Calculated properties

WS₂, 2D sheet, uniaxially strained in-plane by +1.6%, normal to a shortest lattice vector by PBE (remark: without LO-TO splitting) => top optical phonon 423 cm-1
TaSe₂ (P6₃/mmc, no. 194) by LDA (remark: without LO-TO splitting) => top optical phonon 273 cm-1
AlInPAs (R3m, no. 160), +2.25% shear, axes [1-100] and [0001] by GFN1-xTB (tight binding) (remark: without LO-TO splitting) => top optical phonon 387 cm-1
zinc-blende GaAs (F-43m), -4.5% uniaxial strain along [111] by PBE (remark: without LO-TO splitting) => top optical phonon 269 cm-1; vs lab value: unstrained GaAs (F-43m): highest zone-centre phonon 267.5 cm⁻¹ (zone-centre TO phonon)